Computed values

With PBEsol, we obtain for V$_{\mathrm{N}}^{×}$ (site 2 of 7) in Ga$_{6}$AlN$_{7}$ (No. 8) (28-atom host supercell, chemical potentials taken from the elemental phases) a formation energy of 3.7 eV.

Calculations on ordered Mg$_{0.4}$Cd$_{0.6}$S$_{0.8}$Te$_{0.2}$ (No. 119) with LDA (remark: doubtful: it includes the strain energy of another functional's geometry) yield a formation energy of -1.0 eV/atom.

Calculations on the (001) surface of ZrIn2 (I41/amd) (6.8 Å film) with MVS yield a work function of 4.0 eV.

Calculations on a (100) slab of tetragonal KBH$_{4}$ (thickness t = 4.6 Å) with SG4 yield a surface energy of 0.2 J/m2.

Calculations on a (100) slab of ordered CdS$_{0.4}$Se$_{0.6}$ (No. 5) (thickness t = 9.5 Å) with HSE06 yield an electron affinity of 4.5 eV.

With r2SCAN, we obtain for As$_{\mathrm{Sn}}$ in YZnSn (No. 194) (substituted fraction x = 1/12) a substitution energy of -0.3 eV.

Calculations on BiSnO$_{2}$Br (No. 42) with r2SCAN yield a volume of 20 Å³/atom.

With HSE06+D3(BJ), we obtain for Sb substituting for Se (site 3 of 5) in Hf2Pt2Se5Te3 (Pm) (1 in 10) a density of states within about 0.4 eV of the Fermi level of 0.168 states/eV per atom.

With GLLB-SC, we obtain for a sheet of ZrS2Br2 a theoretical widest gap near the Fermi level of 2.808 eV and a theoretical gap between filled and empty levels of 2.808 eV.

With EV93, we obtain for a (010) slab of α-RuP$_{4}$ (thickness t = 11.6 Å) an ionization potential of 4.8 eV.

Calculations on BaPtIn$_{2}$ (No. 63) with r2SCAN yield a theoretical band gap of 0.0 eV.

With HSE06, we obtain for Cd$_{\mathrm{In}}^{×}$ in CuCd$_{2}$InSe$_{4}$ (No. 8) (32-atom supercell) a theoretical widest gap near the Fermi level of 0.755 eV and a theoretical gap between filled and empty levels of 0.000 eV. Experimentally, undoped CuCd2InSe4 (alloy, F-43m) has a band gap of 1.05 eV.

Calculations on a (110) slab of TaV$_{2}$Mn$_{3}$ (No. 123) (thickness t = 8.2 Å) with r²SCAN+rVV10 (remark: doubtful) yield a density of states within about 0.2 eV of the Fermi level of 0.645 states/eV per atom, a spin polarisation near the Fermi level of -21.87 % and a largest spin moment on one atom of 3.256 μB.

Calculations on YLuCl$_{5}$F (No. 107) with r2SCAN (remark: doubtful) yield a hole mass (harmonic mean over directions) of 1.442 m_e.

With r²SCAN+SOC, we obtain for a (010) slab of BaIn$_{2}$Ga (No. 38) (thickness t = 12.6 Å) a theoretical band gap of 0.0 eV.

Calculations on V$_{\mathrm{Ta}}^{×}$ (site 5 of 7) in ordered Ta$_{0.8125}$Nb$_{0.1875}$ (No. 38) (32-atom supercell) with N12 (remark: doubtful) yield a density of states within about 0.4 eV of the Fermi level of 1.242 states/eV per atom.